First-principles data

## PtSnO4 [I4_1md]
PBEsol results
lowest optical phonon at the zone centre (negative if imaginary): -54.42 cm⁻¹

## Y8Pd [P-62m], -2.4% biaxial strain in the (0001) plane, other dimensions held
LDA results
calculated band gap: 0.00 eV

## Zn3Li4 [P6/mmm]
PET-OMAD-S (machine-learned potential) results
volume: 15.6 Å³/atom

## Ti3CrSe8 [P-3m1]
PBEsol+SOC results
density of states within about 0.4 eV of the Fermi level: 0.378 states/eV per atom
largest spin moment on one atom: 2.623 μB
largest orbital moment on one atom, in size: 0.019 μB

## O1-nickel dioxide [P-3m1], uniaxially strained by -1.6% along [1-100]
HSE06+D3 results
remark: doubtful: two programs disagree under rVV10
calculated smallest direct gap: 2.878 eV

## Mg2Cd5Se7 [R3m]
vdW-DF-cx results
calculated smallest direct gap: 1.028 eV

## Pt5Ni [P4/mmm], spins alternating (001) planes
HSE06 results
remark: doubtful: it includes the strain energy of another functional's geometry
energy relative to the ferromagnetic start: 92.74 meV per Ni atom

## NiFe5Mn [R3m]
MACE-MPA-0 (machine-learned potential) results
bulk modulus: 115 GPa

## Mg5Ti3 [Pmmm]
PET-OMat-S (machine-learned potential) results
remark: without LO-TO splitting
top optical phonon: 297 cm-1

## Nb7Mo [I4/mmm]
HSEsol results
remark: doubtful: the k-mesh, or the interpolation on it, may be too coarse
elastic constant C11: 207.1 GPa
elastic constant C12: 238.7 GPa
elastic constant C44: -9.77 GPa

## FeRhSr2Si2 [P-4m2]
PBEsol results
energy of formation: -0.58 eV/atom

## InAcOTe2 [P4/nmm]
MACE-MPA-0 (machine-learned potential) results
energy of formation: -1.65 eV/atom

## Sb3Al5N7P [P3m1]
PBEsol results
calculated band gap: 0.00 eV

## URbO3Cl [P2_1/m], uniaxially strained by +3% along [100]
PBEsol results
volume: 21.1 Å³/atom
experimental value: unstrained URbO3Cl (P21/m): volume 20.88 Å³/atom (296 K, diffraction)

## MgSc2SnO6 [P-6m2]
SevenNet-0 (machine-learned potential) results
energy of formation: -2.67 eV/atom

## V3Ge [Cmcm]
r²SCAN results
volume: 13.3 Å³/atom
experimental value: V3Ge (Pm-3n): volume 13.55 Å³/atom (diffraction)